First-principles data

Task: estimate the vdW-DF-C09 result for calcium disulfide (P3̄m1).
Answer: computed band gap 0.00 eV

In the lab, unstrained SiC (4H polytype, P63mc) shows a band gap of 3.26 eV.
Task: estimate the DFT-r2SCAN result for 87R-silicon carbide (R3m) ((0001)-plane biaxial strain: +2.4%).
Answer: computed band gap 2.22 eV

Task: estimate the HSE06+D3 result for C2H6Cd (P21/c).
Answer: computed band gap 4.86 eV

Q: What does DFT-r2SCAN give for Nb2Co2GeSi (Pmc21) (at 16 GPa)?
A: The computed band gap is 0.00 eV.

Q: What does rev-vdW-DF2 give for BaGe₂P₂ (R3̄m)?
A: The computed band gap is 0.00 eV.

Q: What does DFT-r2SCAN give for WMoRuCu (Pmm2) (at 2.5 GPa)?
A: The computed band gap is 0.00 eV.

Q: What does r2SCAN0 give for BaCa₅ZrO₈ (Immm) (cell parameters taken from BaSr₅ZrO₈)?
A: The computed band gap is 5.69 eV.

Task: estimate the v2-sregTM result for Mn2SnPb3 (Fmm2).
Answer: computed band gap 0.00 eV

Q: What does DD-r2SCANH give for GaAl3SbPAs2 (Amm2)?
A: The computed band gap is 1.47 eV.

Q: What does DFT-HSE06 give for Mo6Al7 (R-3m)?
A: The computed band gap is 0.00 eV.

Q: What does PBEsol+D3(BJ) give for CaCu4P2 (R-3m)?
A: The computed band gap is 0.00 eV.

Task: estimate the DFT (LDA) result for TiHf₂TaO₈ (C222) (remark: not the ground state).
Answer: computed band gap 0.00 eV

Task: estimate the DFT-PBEsol result for BaAg₂GeSe₂Te₂ (Fmm2) (cell parameters taken from BaAg₂SiSe₂Te₂).
Answer: computed band gap 0.00 eV

Q: What does HLE17 give for C3H9ClPb (P21/m) (at 4 GPa)?
A: The computed band gap is 4.37 eV.

Q: What does DFT-HSE06 give for NbMo₃ (Immm)?
A: The computed band gap is 0.00 eV.

Q: What does DFT (LDA) give for SnGeSe₂ (Pm) (+1.5% [010] uniaxial strain)?
A: The computed band gap is 0.68 eV.